Computed values

Within GGA-PBE, L12 MnZn3 in Pm-3m (remark: not the ground state) is found to have a calculated electronic band gap of 0.00 eV. Al4SSeTe2 in P3m1, trigonal was studied in GW (G0W0@PBEsol), where its calculated electronic band gap equals 1.63 eV. ordered In0.5Ga0.5P in P3m1, trigonal (+2.4% biaxial strain in the (0001) plane, other dimensions held) was studied in HSE06@PBE, where its calculated electronic band gap equals 1.11 eV. In the lab, unstrained In0.5Ga0.5P (phase not stated) shows a band gap of 1.8 eV. Within HSE, ReTe2 in P-3m1, trigonal is found to have a calculated electronic band gap of 0.00 eV. ordered Ge0.75Si0.25O2 in Imm2, orthorhombic was studied in WC, where its calculated electronic band gap equals 1.79 eV. ordered InP0.5As0.5 in Pmn21, orthorhombic was studied in r²SCAN+D3(BJ)-ATM, where its calculated electronic band gap equals 0.56 eV. ordered Ga0.2Al0.8As in I-4, tetragonal was studied in RPBE, where its calculated electronic band gap equals 1.57 eV. An ultrathin sheet of HfIN (+1% biaxial strain in its plane) was studied in GGA-PBEsol, where its calculated electronic band gap equals 1.02 eV. cubic ITl in Pm-3m, cubic was studied in rSCAN, where its calculated electronic band gap equals 2.03 eV. In the lab, ITl (Cmcm) shows a band gap of 2.8 eV. LaLiO12Sr2Ti4 in I4/mmm, tetragonal was studied in r²SCAN0, where its calculated electronic band gap equals 4.55 eV. Within HSE06@PBE, Nb2O5 in Cmmm (+2.4% uniaxial strain along [100]) is found to have a calculated electronic band gap of 3.32 eV. As measured, unstrained Nb2O5 (phase not stated) has a band gap of 3.4 eV (approximate). Within r²SCAN, dhcp Al in P63/mmc (+2% biaxial strain in the (0001) plane) is found to have a calculated electronic band gap of 0.00 eV. In experiments on unstrained Al (Fm-3m), the band gap is 0 eV (a metal, no gap). HfIn4O14Si2Zr in Cm, monoclinic was studied in HSEsol, where its calculated electronic band gap equals 4.55 eV. Within GGA-PBEsol, fluorite-type CoSi2 in Fm-3m, cubic (+0.5% uniaxial strain along [111]) is found to have a calculated electronic band gap of 0.00 eV. CuLi in R-3m, rhombohedral (on the lattice of LiAu) was studied in GGA-PBE, where its calculated electronic band gap equals 0.00 eV. rutile GeO2 in P42/mnm (+1% uniaxial strain along [001]) was studied in HSE06@PBE, where its calculated electronic band gap equals 3.35 eV. In experiments on unstrained GeO2 (rutile, P42/mnm), the band gap is 4.68 eV (10 K, optical absorption).